{"compound": "monoclinic HfO2", "space_group": "P21/c", "system": "(001) surface, 7.8 Å film", "experimental value": "bulk HfO2 (monoclinic, P21/c): band gap 5.8 eV", "method": "AM05", "computed band gap E_g [eV]": 4.24}
{"compound": "w-aluminum nitride", "system": "(11-20)-oriented surface, film thickness 9.3 Å", "experimental value": "bulk AlN (2H, P63mc): band gap 6.2 eV (direct)", "method": "HSE", "computed band gap E_g [eV]": 4.23}
{"compound": "Mo₂Te₃S", "space_group": "Cm", "system": "2D sheet, layer number N = 1", "method": "HSE06@PBE", "computed band gap E_g [eV]": 1.69}
{"compound": "marcasite-type iron diselenide", "space_group": "Pnnm", "system": "(010)-oriented surface, film thickness 11.6 Å", "experimental value": "bulk FeSe2 (Pnnm): band gap 0.9 eV", "method": "r²SCAN", "remark": "doubtful", "computed band gap E_g [eV]": 0.16}
{"compound": "CsReN₂F₂", "space_group": "C2/c", "system": "(001)-oriented surface, film thickness 6.1 Å", "method": "GGA-PBE", "computed band gap E_g [eV]": 1.76}
{"compound": "WZ indium phosphide", "system": "(10-10)-oriented surface, film thickness 3.6 Å", "experimental value": "InP (P63mc): band gap 1.42 eV (nanostructure, 300 K, photoluminescence)", "method": "PBE+D3", "computed band gap E_g [eV]": 1.85}
{"compound": "Ba₂ZrTiO₆", "space_group": "Fm-3m", "experimental value": "Ba2ZrTiO6 (alloy, Pm-3m): band gap 3.3 eV (diffuse reflectance)", "method": "PBE0", "computed band gap E_g [eV]": 4.48}
{"compound": "scandium(III) telluride", "space_group": "R-3m", "system": "2D sheet, 2 ML", "method": "HSE", "computed band gap E_g [eV]": 0.98}
{"compound": "GaBSb₂", "space_group": "R3m", "method": "PBEsol+D3(BJ)", "computed band gap E_g [eV]": 0.00}
{"compound": "tantalum phosphide", "space_group": "I4₁md", "system": "(110)-oriented surface, film thickness 4.7 Å", "experimental value": "bulk TaP (I41md): band gap 0 eV (metallic, no gap)", "method": "HSE", "computed band gap E_g [eV]": 0.00}
{"compound": "CaAlBSnO₆", "space_group": "R3", "method": "HSE06@PBE", "computed band gap E_g [eV]": 4.80}
{"compound": "Ga₃PAs₂", "space_group": "Imm2", "system": "(010)-oriented surface, film thickness 17.8 Å", "method": "HSE06@PBE", "computed band gap E_g [eV]": 1.51}
{"compound": "Sr₄MgZnB₄O₁₂", "space_group": "C2/m", "method": "HSE06@PBE", "computed band gap E_g [eV]": 5.97}
{"compound": "Li₄Cl₃Br", "space_group": "R-3m", "system": "(11-20)-oriented surface, film thickness 5.6 Å", "method": "GGA-PBEsol", "computed band gap E_g [eV]": 4.37}
{"compound": "orthorhombic tridymite (silica)", "space_group": "C222₁", "system": "(110)-oriented surface, film thickness 13.1 Å", "experimental value": "bulk SiO2 (phase not stated): band gap 9.0 eV (indirect)", "method": "HSE06@PBE", "computed band gap E_g [eV]": 3.65}
{"compound": "Cs₃P₂Br₄Cl₅", "space_group": "P1", "method": "rSCAN", "computed band gap E_g [eV]": 2.11}
{"compound": "FeTi₂S₄", "space_group": "C2/m", "system": "(001)-oriented surface, film thickness 15.2 Å", "method": "GGA-PBEsol", "computed band gap E_g [eV]": 0.00}
{"compound": "CaAgP", "space_group": "P-62m", "system": "(10-10)-oriented surface, film thickness 12.0 Å", "method": "GGA-PBEsol", "computed band gap E_g [eV]": 0.00}
{"compound": "CuInHfO₄", "space_group": "Imma", "method": "r²SCAN", "remark": "doubtful: a reported test of magnetic order or of stability may not show what is said of it", "computed band gap E_g [eV]": 0.82}
{"compound": "vanadium diselenide", "space_group": "P-3m1", "system": "2D sheet, 4 ML", "method": "HSE03", "remark": "not the ground state", "computed band gap E_g [eV]": 0.00}
{"compound": "HfSn3S8", "space_group": "C2/m", "system": "sheet, 1 layer", "method": "GGA-PBE", "computed band gap E_g [eV]": 0.83}
{"compound": "LiSbF₂Br₂", "space_group": "Pmn2₁", "system": "(100)-oriented surface, film thickness 7.8 Å", "method": "LDA", "computed band gap E_g [eV]": 3.05}
{"compound": "LiAgS", "space_group": "I4/mmm", "method": "HSE", "computed band gap E_g [eV]": 2.90}
{"compound": "Heusler MnNi2Sb", "space_group": "Fm-3m", "system": "(110) surface, 6.3 Å film", "method": "r2SCAN+rVV10", "computed band gap E_g [eV]": 0.00}
{"compound": "Al₆As₅P", "space_group": "Cm", "method": "HSE06@PBE", "computed band gap E_g [eV]": 2.14}
{"compound": "rocksalt silver bromide", "experimental value": "band gap 2.8 eV (probably optical gap)", "method": "HSE06@PBE", "computed band gap E_g [eV]": 1.95}
{"compound": "beta-thorium tetrachloride", "system": "(110)-oriented surface, film thickness 14.9 Å", "method": "r²SCAN", "computed band gap E_g [eV]": 4.08}
{"compound": "LuN", "space_group": "Fm-3m", "experimental value": "band gap 1.55 eV (rock-salt)", "method": "GGA-PBEsol", "remark": "doubtful: the gap is so narrow that the bands may be crossed or inverted", "computed band gap E_g [eV]": 0.06}
{"compound": "KLaNb₂O₆", "space_group": "P4/mmm", "method": "r²SCAN", "computed band gap E_g [eV]": 0.00}
{"compound": "MgAg3", "space_group": "I4/mmm", "system": "(100) surface, 4.1 Å film", "method": "r²SCAN", "computed band gap E_g [eV]": 0.00}
{"compound": "Pb₂SSe", "space_group": "P4/mmm", "system": "(110)-oriented surface, film thickness 6.0 Å", "experimental value": "bulk PbS0.5Se0.5 (alloy, Fm-3m): band gap 0.33 eV (300 K)", "method": "PBE0@PBE", "computed band gap E_g [eV]": 2.64}
{"compound": "CrZnTe₂", "space_group": "R-3m", "system": "(11-20)-oriented surface, film thickness 5.9 Å", "method": "GGA-PBEsol", "remark": "not the ground state", "computed band gap E_g [eV]": 0.00}